Calculations on YMgPd6 [P4/mmm] with PET-MAD-S 1.6 (machine-learned potential) yield a formation enthalpy of -0.70 eV atom⁻¹.

With r2SCAN, we obtain for MgScZnNi [F-43m] a cell volume per atom of 16.0 A^3/atom.

Calculations on NiCu2 [I4/mmm] (-2.4% uniaxial strain along [110]) with optPBE-vdW (remark: without LO-TO splitting) yield a highest optical phonon frequency at Γ of 238 cm-1.

Calculations on Sn2SiS2Se4 [P3m1] (at 1 GPa) with HSE06+D3 yield a calculated direct band gap of 1.429 eV.

With MS1, we obtain for RbKLi2Se2 [P4mm] (+1.5% biaxial strain in the (110) plane) a ΔE vs. the undeformed cell of 1.715 meV atom⁻¹ and a half-trace of the in-plane stress tensor (compression negative) of 0.726 GPa.

Calculations on YTiZr [P3m1] with SevenNet-l3i5 (machine-learned potential) yield a lowest optical-branch frequency at the BZ center (negative for an imaginary mode) of 44.13 cm-1.

With MACE-MPA-0 (machine-learned potential), we obtain for Y2PtNi [P4/mmm] a Voigt–Reuss–Hill shear modulus of 29.41 GPa, a Hill Young's modulus EH of 79.50 GPa, a single-crystal elastic constant C11 of 136.5 GPa, a single-crystal elastic constant C12 of 65.33 GPa, a single-crystal elastic constant C13 of 66.39 GPa and a single-crystal elastic constant C33 of 135.3 GPa.

With PBEsol, we obtain for ordered Ba2SiSe0.5S3.5 [P1] a calculated direct band gap of 2.707 eV.

With r2SCAN+D3(BJ), we obtain for MgZnS2 [R-3m] a formation enthalpy of -1.06 eV atom⁻¹.

Calculations on BaTa2O6 [Pbam] with N12 yield a Debye temperature from elastic constants of 407.5 K.

Experiment gives La2S3 (Pnma) a volume of 25.78 Å³/atom (diffraction). Calculations on La2S3 [P-3m1] with r2SCAN+D3(BJ) yield a cell volume per atom of 26.4 A^3/atom.

With r2SCAN+rVV10, we obtain for ordered GaP0.25As0.25Sb0.5 [R3m] a cell volume per atom of 24.8 A^3/atom.

Calculations on Ti6Al3CN2 [Cm] with HSE06 yield a formation enthalpy of -1.12 eV atom⁻¹.

In the lab, MnAlGe (P4/nmm) shows a saturation moment per atom of 0.567 μB (Cu2Sb type). With PBEsol+SOC, we obtain for Cu2Sb-type MnAlGe a total magnetic moment per atom of 0.70 Bohr magnetons per atom.

With HSE06, we obtain for Be3Cd3S5Se [P3m1] a calculated band-gap energy of 2.40 eV.

Calculations on Mn3MoRu2 [P4/mmm] with LAK (remark: doubtful: it includes the strain energy of another functional's geometry) yield a formation enthalpy of 0.01 eV atom⁻¹.